DFT results

## A15 V3Sn (Pm-3n), -1.2% uniaxial strain along [111]
HSE06 results
volume: 14.8 Å³/atom
observed: unstrained V3Sn (Pm-3n): volume = 14.99 Å³/atom (diffraction)

## tetragonal Al4 Co1 Ir2 (P4/mmm)
r²SCAN results
elastic constant C13: 139.8 GPa
elastic constant C33: 257.2 GPa
elastic constant C44: 86.79 GPa
largest spin moment on one atom: 0.929 μB
Poisson's ratio (Hill average): 0.315
longitudinal speed of sound in a polycrystal: 5.518 km/s

## bcc Ar (Im-3m)
rVV10 results
remark: doubtful
hole mass (harmonic mean over directions): 2.324 m_e

## tetragonal Al3 B2 Sb5 (I-4m2)
MVS results
theoretical band gap: 0.61 eV

## y-Y2Si2O7, +4.5% shear strain between [001] and [010]
HSE06 results
theoretical smallest direct gap: 7.149 eV

## CsCl-type BaO
HSE06 results
volume: 18.1 Å³/atom

## 1T-PdSe2 (P-3m1), +1.2% shear strain between [0001] and [1-100]
r2SCAN+SOC results
theoretical band gap: 0.00 eV
observed: PdSe2 (orthorhombic, Pbca): band gap = 0.4 eV (polycrystal, thermal gap, p-type)

## TaNb2Mo2W6 (Cm), -3% biaxial strain in the (100) plane
HSE06 results
density of states within about 0.4 eV of the Fermi level: 0.352 states/eV per atom
energy relative to the unstrained cell: 48.66 meV/atom
mean in-plane stress, positive in tension: -16.15 GPa